Calculated properties

Within DFT-LDA, HfTiOs2As2 (Amm2) (+1% biaxial (100) strain at constant perpendicular cell length) is found to have an average nearest-neighbour interatomic distance of 2.553 Å, a minimum first-shell distance around As of 2.469 Å and a first-shell As bond distance (max.) of 2.850 Å.
Within PET-OMat-S+D3(BJ) (machine-learned potential), In4B3P7 (Cm) is found to have an incompressibility of 91 GPa.
NiAs-type scandium monotelluride was studied in PET-MAD-S 1.6 (machine-learned potential), where its average volume per atom equals 26 A^3/atom.
Within SCAN, RhNi5Cu2Al8 (Cmmm) (remark: doubtful: it includes the strain energy of another functional's geometry) is found to have a formation energy from the elements of -0.7 eV/atom.
Within GGA-PBE, CaVCl5 (C2/c) (remark: doubtful) is found to have a density of states N(E) averaged over approximately EF ± 0.4 eV of 0.422 states/eV per atom and a spin polarization ratio near the Fermi energy of 100 %.
Within MACE-MPA-0 (machine-learned potential), RuCoNi (C2/m) is found to have a formation energy from the elements of 0.1 eV/atom.
Within MACE-MPA-0 (machine-learned potential), AgPb (Pm-3m) (remark: without LO-TO splitting) is found to have a highest phonon wavenumber at q = 0 (without LO–TO splitting) of 64 cm⁻¹.
Zn3SeTe2 (P3m1) ((0001) plane strained biaxially by +1%) was studied in HSE06@PBE, where its calculated minimum vertical band gap equals 1.472 eV.
Within r²SCAN, Pb2CdWO6 (Imm2) is found to have a crystal density of 8.964 g/cm3, an average nearest-neighbour interatomic distance of 2.034 Å, a unit-cell edge length a of 6.184 Å, a cell parameter along the c axis of 5.950 Å and an average distance from the Pb site to its 5 nearest neighbors of 2.596 Å.
YN (yttrium(III) nitride) (F-43m) was studied in r²SCAN+rVV10, where its transverse wave speed cT in a polycrystalline solid equals 2.648 km s⁻¹ and its θD from elastic constants equals 338.3 K.
Within PBE+D3, a two-dimensional (2D) nanosheet of Bi3SbS3Te3 (both in-plane lattice constants changed by +1%) is found to have a CBM effective mass of 0.12 m₀.
Ba4Se3O (Pm-3m) was studied in GGA-PBE, where its CBM effective mass equals 0.44 m₀.
Within rVV10, Pb2Bi2Te5 (P-3m1) is found to have a calculated band gap Eg of 0.0 eV.
Within GW (G₀W₀@PBE), SrMgFeH6 (F-43m) (lattice parameters set to CaMgFeH6 values) is found to have a calculated band gap Eg of 2.5 eV.
Within PBE+D3(BJ), NbMoS4 (Pmma) (at a pressure of 2 GPa) is found to have an average volume per atom of 17 A^3/atom.
Within GGA-PBEsol, CdZnSc4O8 (F-43m) (on the lattice of CdZnIn4O8) is found to have a static εr of 22.
A two-dimensional (2D) nanosheet of GeSSe (uniaxial strain of -2.4% in the sheet plane, transverse to the shortest primitive vector) was studied in CHGNet 0.3.0 (machine-learned potential), where its lowest optical phonon frequency at Γ (imaginary shown as negative) equals -38.42 cm⁻¹.
Li2Co3NbO8 (P6_3mc) was studied in GGA-PBE, where its unit-cell edge length a equals 5.763 Å, its cell parameter along the c axis equals 9.344 Å, its crystal density equals 5.085 g/cm3, its average nearest-neighbour interatomic distance equals 1.889 Å, its minimum first-shell distance around Li equals 1.769 Å and its first-shell Li bond distance (max.) equals 2.026 Å.
alpha-quartz silicon(IV) oxide (P3_221) was studied in MACE-MPA-0 (machine-learned potential), where its average volume per atom equals 13 A^3/atom. Experimentally, it has a volume of 12.55 Å³/atom (diffraction).
NiAgCu2 (P2) ((001) plane strained biaxially by +4.5%) was studied in SevenNet-0 (machine-learned potential), where its strain energy Es equals 28.67 meV/atom and its average in-plane normal stress (+ tensile, − compressive) equals 6.996 GPa.
Within GFN1-xTB (tight binding), hcp elemental rhodium (P6_3/mmc) is found to have a lowest optical phonon frequency at Γ (imaginary shown as negative) of 91.10 cm⁻¹.
rutile NbO2 (P42/mnm) was studied in DFT-LDA, where its density of states N(E) averaged over approximately EF ± 0.2 eV equals 0.505 states/eV per atom, its G_Hill equals 96.30 GPa, its E_VRH equals 258.1 GPa, its C11 equals 349.4 GPa, its C12 equals 275.0 GPa and its C13 equals 204.5 GPa. Experimentally, NbO2 (tetragonal, I41/a) has a shear modulus of 97.7 GPa (298 K, Hill average from single-crystal constants, ultrasonic pulse).
Within r²SCAN, TiN (titanium(III) nitride) is found to have an average volume per atom of 10 A^3/atom. In the lab, it shows a volume of 9.51 Å³/atom (diffraction).
PbZn2PAs (P4mm) was studied in PET-OMAD-S (machine-learned potential), where its C11 equals 88.17 GPa, its C12 equals 21.73 GPa, its C13 equals 41.07 GPa, its C33 equals 80.05 GPa and its C44 equals -10.18 GPa.